| Crystal | Space group | Case | Functional | Remark | Result | experimental value |
|---|---|---|---|---|---|---|
| PdPS | C2/c, no. 15 | - | r2SCAN+rVV10 | - | E_form -0.51 eV atom⁻¹ | - |
| SrSm2Al2O7 (strontium samarium aluminum oxide) | I4/mmm, no. 139 | - | DFT (r2SCAN) | - | mass density 6.71 g cm⁻³; energy relative to the most stable decomposition products -18 meV per atom | - |
| CoAlO3 | R3c | no spin | DFT (r2SCAN) | - | mass density 5.24 g cm⁻³; crystal binding energy relative to isolated atoms 5.67 eV atom⁻¹ | - |
| RhGe | Pnma | interstitial H | DFT (r2SCAN) | - | interstitial hydrogen binding energy -0.36 eV; volume occupied by a single inserted H atom 3.0 Å3; change in the cell's net magnetic moment due to a single hydrogen interstitial 0.00 μ_B | - |
| LaScMg2 intermetallic | Fm-3m, no. 225 | ion: H, by: interstitial | the learned potential PET-MAD (on structures that it relaxed and DFT didn't) | - | ML-potential diffusion barrier for interstitial H 0.31 eV; energy barrier for interstitial hydrogen migration in three dimensions from a machine-learned interatomic potential 0.32 eV | - |
| CsPaO3 (cesium protactinium oxide) | Pm-3m, no. 221 | - | r2SCAN+rVV10 | - | net spin moment 0.00 μ_B/atom | - |
| Pb3Cl2F4 | I4/mmm, no. 139 | element: F, temperature: 800, vacancies: 0 | PET-MAD, by classical dynamics | - | log10 of the F tracer diffusivity (or its upper bound) at 800 K in the defect-free crystal from universal MLIP molecular dynamics -5.90 cm²/s; log₁₀ σ_ion of F (value or upper limit, 800 K, perfect crystal, uMLIP-MD) -0.94 S/cm; universal-potential MD activation energy Q for fluorine diffusion in the ideal crystal 0.60 eV | - |
| TiN: the TiN(001) surface with 1 Cl and 2 O added, and 1 N removed, structure dd34a2 | - | - | Our DFT code (PBEsol) | - | relative energy (starting structure = 0) -5.67 eV | - |
| Zn2GaSe3Br | Pm, no. 6 | - | r2SCAN+rVV10 | - | atomic volume 24.4 A^3/atom | - |
| CaNiBi | P63/mmc | - | r2SCAN+rVV10 | - | atomic volume 23.7 A^3/atom | - |
| Nb2CCl2 | R-3m, no. 166 | - | optB86b-vdW | - | atomic volume 16.7 A^3/atom | - |
| ZrO2: monoclinic ZrO2 with 1 C and 2 Y added, and 2 Zr removed, structure 1b822a | - | - | DFT (r2SCAN) | - | relative energy (starting structure = 0) -0.66 eV | - |
| Be4AsTe2I | I-4, no. 82 | - | hybrid DFT (HSE06) | - | computed energy gap 2.23 eV | - |
| AcTe (actinium telluride) | Pm-3m, no. 221 | (111) facet | DFT-PBE | - | surface energy γ 0.67 J/m² | - |
| selenium in −2%-strained Al39Ga9N48 | - | - | HSE (32% exact exchange) with Kumagai-Oba charge correction | - | depth of the (+/−) level 0.375 eV; U (correlation energy) 0.286 eV; optical ionization energy 1.42 eV | - |
| rock-salt CrN | - | - | hybrid DFT (HSE06) | - | net spin moment 0.00 μ_B/atom | - |
| 1.7-micron-thick Ga4AsP3 with 1E15/cm³ doping | - | - | VASP (mBJ) | an upper limit | log10 tunnel current at BV -20 A/cm² | - |
| Si(001) slab with an extra 1 Cl, 3 Ge and 2 Si (config. 634335) | - | - | Our DFT code (PBEsol) | - | relative energy (starting structure = 0) 0.86 eV | - |
| silicon containing 7×10¹³ boron atoms/cm³ and strained by +0.36% | - | - | VASP (PBEsol) | - | binding energy 35.5 meV; RMS radius 2.98 nm; carrier freeze-out point 50.8 K | - |
| Ni3As (nickel arsenide) | Pm-3m, no. 221 | - | DFT-PBE | - | net spin moment 0.00 μ_B/atom | - |
| BaAu2 | P6/mmm | - | DFT (r2SCAN) | - | mass density 10.36 g cm⁻³; energy relative to the most stable decomposition products -63 meV per atom; crystal binding energy relative to isolated atoms 3.78 eV atom⁻¹; density of states at the Fermi level 0.29 per eV per atom | - |
| cubic SrMnO3 | - | - | r2SCAN+U | - | atomic volume 11.0 A^3/atom | SrMnO3 (P63/mmc): volume = 11.64 Å³/atom (diffraction) |
| CsIr2GaSi (cesium iridium gallium silicide) | I4mm, no. 107 | (001) facet | DFT-PBE | - | surface energy γ 0.28 J/m² | - |
| NiPtSi (nickel platinum silicide) | Pnma, no. 62 | (101) facet, no spin | DFT (r2SCAN) | - | surface energy γ 1.71 J/m² | - |